First-principles data

formula; space group; case; functional; remark; result; expt.
VFe2Ir; P4/mmm; -; r2SCAN meta-GGA; -; E_form -0.23 eV/atom; -
KMnO4 (permanganate of potash); Pnma; -; r²SCAN+rVV10; -; magnetic moment per atom 0.00 Bohr magnetons per atom; -
NaFeO2 (sodium ferrite); Fdd2; (110)-oriented surface; r2SCAN meta-GGA; -; surface energy γ 0.77 J/m2; -
Ca4Fe5VO14; Pma2; -; r2SCAN meta-GGA; -; "magnetisation μ₀M with spins free to rotate 0.08 T; E_FM − E_min (minimum over collinear and non-collinear orders) 248 meV per magnetic atom"; -
Na11BiSn4O16; P2; start: HSE06; derived from G0W0@HSE06; -; E_g(G0W0) − E_g(HSE06) 1.40 eV; -
NiW2O7; Pnma; -; r²SCAN+U+rVV10; the magnetic order is undecided; "maximum local magnetic moment 1.70 μB; magnetic polarization J 0.21 T; magnetic energy difference ΔE = E_other − E_FM (lowest-energy other order) 0.0 meV per magnetic atom"; -
Cu5Ga3; Pmm2; -; DFT (PBEsol); -; magnetic moment per atom 0.00 Bohr magnetons per atom; -
Mg2Sc3TiS8 (01-12); R-3m; -; r2SCAN meta-GGA; -; surface energy γ 0.66 J/m2; -
LiO3; Cmcm; -; r²SCAN+rVV10; -; average volume per atom 9.5 Å^3/atom; LiO3 (Imm2): volume 9.78 Å³/atom (diffraction)
orthorhombic neodymium orthochromite; -; -; r2SCAN meta-GGA; -; average volume per atom 11.5 Å^3/atom; volume 11.33 Å³/atom (diffraction)
SrRu2O4; I41md; -; r2SCAN meta-GGA; -; "mass density 6.06 g cm⁻³; decomposition energy ΔE_d (compound minus competing phases) 110 meV per atom; cohesive energy E_c 5.29 eV/atom; DOS at the Fermi level 0.17 per eV per atom"; -
PbO2; Fm-3m; -; r2SCAN meta-GGA; -; magnetic moment per atom 0.00 Bohr magnetons per atom; -
ZnP4 (zinc tetraphosphide); P21/c; -; LAK; -; magnetic moment per atom 0.00 Bohr magnetons per atom; -
o-Ni4B3; -; -; r2SCAN meta-GGA; -; calculated VBM–CBM gap 0.00 eV; -
Sc6Ni12Cu6Ga14Ge; Pmm2; -; r2SCAN meta-GGA; -; magnetic moment per atom 0.00 Bohr magnetons per atom; -
Mn3Si6O16; P-1; -; r²SCAN+U+rVV10; -; magnetic moment per atom 0.00 Bohr magnetons per atom; -